Formula  Space group  System  Theory  Average volume per atom [Å³ per atom]  observed
monoclinic Cs4P2O7  C2  -  DFT-r2SCAN  20  -
hexagonal La3Y2Pb3  P6_3/mcm  -  DFT-r2SCAN  33  -
orthorhombic Zr3TaB6  Amm2  -  DFT-PBE  11  -
NiAl(BO3)2  P-1  -  r²SCAN+U  8  -
trigonal VRuP2  P-3m1  -  DFT-r2SCAN  14  -
orthorhombic RbAgS  Pnma  -  r²SCAN+rVV10  34  -
trigonal TlBaBO3  P-3m1  -  DFT-r2SCAN  17  -
rhombohedral KRhTe2  R-3m  -  DFT-r2SCAN  28  -
orthorhombic CrU2N3  Immm  -  DFT-PBE  13  -
orthorhombic La5Ni2Sn  Fmmm  -  DFT-r2SCAN  28  -
orthorhombic Rb2AgVSe4  Fddd  -  r²SCAN+rVV10  30  volume 30.71 Å³/atom (diffraction)
tetragonal LiRhGe  P4/nmm  -  DFT-PBE  17  -
tetragonal ZrNbGa  I4/mmm  ISPIN = 1  DFT-r2SCAN  19  -
monoclinic Rb2Ni(PO4)(OH)  Cc  -  DFT-r2SCAN  16  -
EuHfO3  Pm-3m  -  DFT-PBE  14  -
orthorhombic La3Ni2Pd2Zn4  Immm  ISPIN = 1  DFT-r2SCAN  20  -
triclinic CaCoO(AsO4)  P-1  ISPIN = 1  DFT-r2SCAN  11  -
full-Heusler YPd2Sb  -  -  r²SCAN+rVV10  19  -
cubic Ba2BiNiO6  Fm-3m  -  r²SCAN+U  14  -
rhombohedral YH2Cl  R-3m  -  r²SCAN+D4  14  -
rhombohedral PtTiF6  R-3  -  DFT-r2SCAN  14  -
tetragonal TiNbCl  P4/nmm  -  r²SCAN+D4  18  -
tetragonal WO3  I4/mcm  -  DFT-PBEsol  14  WO3 (P21/c): volume 13.24 Å³/atom (diffraction)
hexagonal TiPbB  P6_3/mmc  ISPIN = 1  DFT-r2SCAN  17  -
orthorhombic Cs2AgCl4  Cmmm  -  DFT-HSE06  34  -
rhombohedral LiNbN2  R-3m  -  r²SCAN+rVV10  10  -
hexagonal ZrMn6Sn6  P6/mmm  -  DFT-PBE  17  -
Ta3S4  P63/mmc  -  r²SCAN+rVV10  17  -
tetragonal GdRh2Si2  I4/mmm  -  r²SCAN+rVV10  16  -
orthorhombic Cs2Cd3SnAs4  Ibam  -  r²SCAN+rVV10  30  -
rhombohedral CaGe2Cl4  R-3m  -  HSEsol  30  -
FeCr3O6  R3  -  DFT-r2SCAN  10  -